Simulation summary

formula & symmetry & system & functional & remark & result & expt. \\
\hline
AuBa2O2F & R-3m, #166 & - & DFT (PBEsol) & - & calculated smallest direct gap 2.223 eV & - \\
Na2HgSiS3Se & Cm & - & RS-DDH & - & calculated smallest direct gap 2.965 eV & - \\
AgLi3Cl4 & R3m, #160 & - & GW (G₀W₀@HSE06) & - & calculated smallest direct gap 5.545 eV & - \\
sphalerite zinc(II) selenide & - & - & DFT (PBEsol) & - & calculated smallest direct gap 1.243 eV & band gap = 2.8 eV (cubic) \\
As4Se3Te3 & Cm, #8 & - & rVV10 & - & calculated smallest direct gap 0.174 eV & - \\
CsIF6 & R-3 & -2% biaxial strain in the (10-10) plane & GW (G₀W₀@HSE06) & - & calculated smallest direct gap 7.334 eV & - \\
PdO2 & P63mc & - & HSE06+D3(BJ) & - & calculated smallest direct gap 2.915 eV & - \\
CuK4RbO2Te & P4/mmm, #123 & lattice fixed to that of RbK4CuO2Se & DD-r²SCANH & - & calculated smallest direct gap 3.960 eV & - \\
Cd4HgSTe4 & R3m, #160 & lattice fixed to that of HgZn4STe4 & HSEsol & - & calculated smallest direct gap 0.711 eV & - \\
ZnCd6Te7 & R3m, #160 & - & AM05 & - & calculated smallest direct gap 0.618 eV & - \\
AlCdSbSe & R3m, #160 & -3% isotropic strain within the (0001) plane & MN15-L & - & calculated smallest direct gap 0.977 eV & - \\
NiZrGe half-Heusler & - & +1.5% isotropic strain within the (001) plane & DD-RSH-CAM & - & calculated smallest direct gap 0.883 eV & - \\
GaAlNa2S4 & I-4, #82 & - & AM05 & - & calculated smallest direct gap 3.187 eV & - \\
Cs2SeCl4Br2 & I4/mmm, #139 & +3% isotropic strain within the (001) plane & hybrid DFT (HSE06) & - & calculated smallest direct gap 3.184 eV & - \\
GaInO3 & R3c, #161 & - & AM05 & - & calculated smallest direct gap 1.872 eV & GaInO3 (β-Ga2O3 type, C2/m): band gap = 3.3 eV (approximate) \\
ZnMgSe2 & P-4m2, #115 & under 3 GPa pressure & hybrid DFT (HSE06) & - & calculated smallest direct gap 3.127 eV & - \\
lithia (Li2O) & Fm-3m, #225 & uniaxially strained by +1% along [001], zero transverse strain & PBEsol+D3(BJ) & - & calculated smallest direct gap 5.460 eV & - \\
BCl & P42/nmc, #137 & under 0.5 GPa pressure & DFT (r2SCAN) & - & calculated smallest direct gap 3.537 eV & - \\
TlKH2F4 & I422, #97 & - & vdW-DF2 & - & calculated smallest direct gap 5.235 eV & - \\
SiS2 & Pna21 & - & hybrid DFT (HSE06) & - & calculated smallest direct gap 4.307 eV & - \\
copper germanium sulfide (Cu2GeS3) & Imm2, #44 & - & hybrid DFT (HSE06) & doubtful & calculated smallest direct gap 0.644 eV & Cu2GeS3 (Cc): band gap = 1.65 eV (powder, 295 K, quantum-efficiency edge) \\
SnSi4O9 & C2, #5 & - & DD-RSH-CAM & - & calculated smallest direct gap 5.986 eV & - \\
zincite (zinc(II) oxide) & - & -2% isotropic strain within the (10-10) plane & hybrid DFT (HSE06) & - & calculated smallest direct gap 2.518 eV; energy relative to the unstrained cell 5.903 meV/atom; mean in-plane stress, positive in tension -3.930 GPa & unstrained ZnO (P63mc): band gap = 3.2 eV (bulk) \\
LiGaSe2 & P-4m2 & - & hybrid DFT (HSE06) & - & calculated smallest direct gap 2.321 eV & LiGaSe2 (Pna21): band gap = 3.13 eV (295 K, optical transmittance) \\
titanium trisulfide (TiS3) & Cmcm, #63 & +1.5% isotropic strain within the (010) plane & r²SCAN+rVV10 & - & calculated smallest direct gap 0.457 eV & unstrained TiS3 (P21/m): band gap = 1.0 eV \\
Al7P2As3Sb2 & R3m & - & DFT (r2SCAN) & - & calculated smallest direct gap 1.000 eV & - \\
cubic perovskite barium metasilicate & Pm-3m, #221 & - & hybrid DFT (HSE06) & - & calculated smallest direct gap 3.325 eV & - \\
Sn2CdZnP3As & P1, #1 & +2% (001) biaxial strain, out-of-plane dimension fixed & LDA+U & doubtful: the gap is so narrow that the bands may be crossed or inverted & calculated smallest direct gap 0.091 eV & - \\
LaGaF6 & Fm-3m & - & DD-r²SCANH & - & calculated smallest direct gap 12.64 eV & - \\
Sc3LuS4F4 & I4mm, #107 & - & HISS+SOC & - & calculated smallest direct gap 2.163 eV & - \\
KLiMgSe2 & I-4m2 & - & evGW0@r²SCAN & - & calculated smallest direct gap 4.640 eV & - \\
ZnSrBa2S4 & Cmmm, #65 & - & hybrid DFT (HSE06) & - & calculated smallest direct gap 2.195 eV & - \\